Calculated properties

formula, symmetry, observed, functional, volume [Å³ per atom]
Bi2 Sb1 Se4, C2/m, -, r²SCAN+rVV10, 30
Mo3 N4 Ta3, P4mm, -, r²SCAN+rVV10, 12
S9 Sr4 Ta2, P2/c, -, r²SCAN, 25
Cd2 Cs2 Mg1 Te4, Ibam, -, r²SCAN+rVV10, 38
Bi2 C3 Zr4, P3̄m1, -, r²SCAN, 19
As2 Ga1 Na1 Sr4 Te3, C2/c, -, r²SCAN+rVV10, 31
ReN2, Pa-3, -, r²SCAN, 10
Ca2 La2 Ni1 O7, C2, -, r²SCAN, 13
Li3 Mn5 Pt4 Sn4, P4̄3m, -, r²SCAN, 16
CaZn2MnN16H32Cl8, P2/m, -, r²SCAN+rVV10, 10
Cd1 F6 Sr1 Tl2, Pmma, -, r²SCAN+rVV10, 17
Cu1 Sb3 Zr2, P4̄m2, volume 22.51 Å³/atom (diffraction), r²SCAN, 22
B2 Be1 Si1, P4₂/mmc, -, r²SCAN, 10
germanium arsenide (GeAs), Cmc2₁, -, r²SCAN, 27
ordered Zr₀.₅Ti₀.₅Co₂, F4̄3m, -, r²SCAN, 13
Ba2 O5 Sc2, Pbcm, -, r²SCAN, 16
Cd8 Hg2 Mg1 Rh1 S12, P1, -, r²SCAN+rVV10, 24
Ba35 O36 Zn1, Cm, -, r²SCAN0, 20
As1 Ge1 Ni4, Pnma, -, r²SCAN, 12
Ni2IrPt, P4/mmm, -, r²SCAN, 13
O16 Sb1 Sc1 Sn7 Ti3, C2/m, -, r²SCAN, 16
Ge2 S5 Sc2, P3̄m1, -, r²SCAN+rVV10, 21
Al1 Ca1 Li2 Lu1 Mg1 N4, Pc, -, r²SCAN, 11
Ce2 Ge4 O16 Pb1 Th1, P1, -, r²SCAN, 12